r²SCAN gives Pt₂RhRu₃ in P3m1 a volume of 14.2 Å³ per atom.

GGA-PBEsol gives As₄B₂GaIn in P1 a volume of 19.0 Å³ per atom.

In experiments on O8P2SrTi (C2/c), the volume is 12.90 Å³/atom (293 K, diffraction). MACE-MPA-0+D3(BJ) (machine-learned potential) predicts that O₈P₂SrTi in P-3m1 has a volume of 13.2 Å³ per atom.

GGA-PBEsol gives MoIr3Pt2 in C2/m a volume of 14.5 Å³ per atom.

Experimentally, Cu2ZnGeSe4 (I-42m) at ambient pressure has a volume of 21.73 Å³/atom (diffraction). GGA-PBEsol gives stannite Cu2ZnGeSe4 in I-42m (at 2 GPa) a volume of 20.9 Å³ per atom.

GGA-PBEsol predicts that KYIn2Cl6 in R3 has a volume of 32.0 Å³ per atom.

GGA-PBEsol predicts that AlNi₄Ru₃ in Pmmm has a volume of 11.9 Å³ per atom.

GGA-PBE gives Pr2CrGa2 in C2/m a volume of 24.2 Å³ per atom.

Experiment gives C8O4Se2 (Pnnm) at ambient pressure a volume of 15.39 Å³/atom (diffraction). rVV10 gives C₈O₄Se₂ in Pnnm (at 0.5 GPa) a volume of 14.3 Å³ per atom.

PET-OMat-S (machine-learned potential) predicts that CrTi5ZrN7 in R3m has a volume of 9.8 Å³ per atom.

GGA-PBEsol predicts that La2AsPO8 in I-4 has a volume of 12.8 Å³ per atom.

HSE gives Cd₅Mg₃S₇Te in Cm a volume of 25.5 Å³ per atom.

AM05 gives CoW₃ in Fm-3m a volume of 14.4 Å³ per atom.

TM predicts that AgAuSc in I4mm has a volume of 18.1 Å³ per atom.

LDA predicts that CuNiY in Pmma (+2% biaxial strain in the (100) plane) has a volume of 16.8 Å³ per atom.

Measurements on unstrained Ag7F31Zr6 (R-3) find a volume of 12.61 Å³/atom (diffraction). GGA-PBEsol gives Ag₇F₃₁Zr₆ in R-3 (-1% uniaxial strain along [11-20]) a volume of 12.3 Å³ per atom.